With r2SCAN, we obtain for Ca₂Co₂GaSi₃ (space group Amm2, orthorhombic) a volume of 17.1 Å³ per atom. Calculations on O₆ReSr₂Tc (space group I4/m, tetragonal) with r2SCAN yield a density of 7.42 g/cm³, an energy above competing phases of 26 meV/atom and a cohesive energy of 5.82 eV/atom. Calculations on EuLu₂O₄ (space group Cmcm, orthorhombic) with r2SCAN yield a bulk modulus of 140 GPa. With G0W0 from r2SCAN (with r2SCAN's spin-orbit coupling added), we obtain for double perovskite O₆SbScSr₂ (space group P2₁/c, monoclinic) a computed least direct gap by G0W0 with spin-orbit coupling of 6.58 eV and a computed excess of the least direct gap over the band gap by G0W0 with spin-orbit coupling of 0.00 eV. With r2SCAN+U, we obtain for Br₄CrLa₂O₂ (space group P2₁/m, monoclinic) a magnetic moment of 0.00 μB per atom. With r2SCAN, we obtain for AlCaSi (space group P-6m2, hexagonal) a volume of 22.3 Å³ per atom. Calculations on cobalt(IV) oxide (space group P4₂/mnm, tetragonal) with r2SCAN yield a volume of 8.5 Å³ per atom. In experiments on CoO2 (Cm), the volume is 10.12 Å³/atom (diffraction). With r2SCAN, we obtain for Au₂BiSn₂ (space group P6₃/mmc, hexagonal) a formation energy of -0.06 eV per atom.